First-principles data

At the GLLB-SC level, NaAgCl2 [P-3m1] ((0001) in-plane biaxial strain of -2.25%) shows an electron effective mass of 0.47 m_e.
According to DFT (r2SCAN), Mo2S3Te [P-3m1] (P3m1 order with 5% unlike pairs) (remark: doubtful: it includes the strain energy of another functional's geometry) has a formation energy of -0.8 eV/atom.
According to revTPSS, TaV2MoSe6 [R3] ((0001) in-plane biaxial strain of +1.5%) (remark: doubtful) has a magnetic moment of 0.3 μB/atom.
According to PBE+D3(BJ), Ga2AlN3 [P3m1] ((10-10) in-plane biaxial strain of +0.8%) has a calculated smallest direct gap of 2.357 eV. Experimentally, Ga2AlN3 (alloy, P63mc) has a band gap of 4.09 eV (film, photoluminescence peak).
According to PET-OMat-S (machine-learned potential), Nb4ZrC2N3 [P-6m2] has a bulk modulus of 266 GPa.
According to DFT (r2SCAN), ordered W0.5Mo0.5PAs [Cm] ((100) in-plane biaxial strain of +2%) has a density of states within about 0.2 eV of the Fermi level of 0.181 states/eV per atom, an energy relative to the unstrained cell of 13.25 meV/atom and a mean in-plane stress, positive in tension of 6.605 GPa.
According to rVV10, WNbS2Te2 [P3m1] has a density of 7.085 g/cm³, a mean distance to the nearest neighbour of 2.587 Å, a lattice constant a of 3.479 Å, a lattice constant c of 13.33 Å and a mean distance from the Nb site to its 6 nearest neighbours of 2.657 Å.
According to DFT (r2SCAN), tetragonal perovskite BaTiO3 (+0.8% [001] uniaxial strain) (remark: doubtful) has an electron effective mass of 0.71 m_e. In the lab, unstrained BaTiO3 (P4mm) shows an electron mass of 6.5 m_e.